First-principles data

beta-Sn3N4 [#176] by mBJ (remark: doubtful) -> hole effective mass (harmonic mean over directions) 2.979 m₀
Nb3TaC4 [#12], fixed TaNb3N4 cell by r2SCAN -> calculated Eg 0.00 eV
TiVSi4 [F222], -1.2% biaxial strain in the (100) plane by PBE -> cell length a 4.712 angstrom, b-axis lattice constant 8.028 angstrom, lattice constant c 8.360 angstrom, D_calc 4.435 g/cc, mean nearest-neighbour distance 2.482 angstrom, shortest Ti nearest-neighbour distance 2.497 angstrom
Cd2InVO6 [C2/m], +2% uniaxial strain along [001] by MACE-MPA-0 (machine-learned potential) -> strain energy 3.125 meV per atom, uniaxial stress (tension positive) 4.164 GPa
Ge3Si3N8 [C2], -4.5% uniaxial strain along [001], other dimensions held by HSE06@PBE -> calculated Eg 4.61 eV
SnCaO3 [#38] by MACE-MPA-0+D3(BJ) (machine-learned potential) -> V/N 13.5 Å3/atom [observed: SnCaO3 (Pm-3m): volume = 10.97 Å³/atom (diffraction)]
SnTiCaSrO6 [#25] by RPBE (remark: doubtful) -> hole effective mass (harmonic mean over directions) 1.488 m₀
HfZrS4 [P-3m1], at 2 GPa by PBE0@PBE -> calculated direct band gap 3.050 eV